compound; space group; system; functional; result; experiment
Mo6SnPb; P4/mmm, no. 123; -; DFT (r2SCAN); "mass density 11.04 g/cm^3; average nearest-neighbor distance ⟨dNN⟩ 2.796 angstrom; a 4.468 angstrom; lattice constant c 6.796 angstrom; average of the 8 shortest interatomic distances from the Pb site 2.829 angstrom"; -
BaNb2O6; Pmma, no. 51; +2.4% (001) biaxial strain, out-of-plane dimension fixed; mTASK; calculated energy band gap 2.79 eV; unstrained BaNb2O6 (C2221): band gap = 3.77 eV (powder, diffuse reflectance)
MgPd4Ag4; I4/mmm; -1.5% biaxial strain in the (110) plane; mTASK; calculated energy band gap 0.00 eV; -
Cs2MnF4; I4/mmm, no. 139; -; hybrid DFT (HSE06); volume 20.2 Å³/atom; -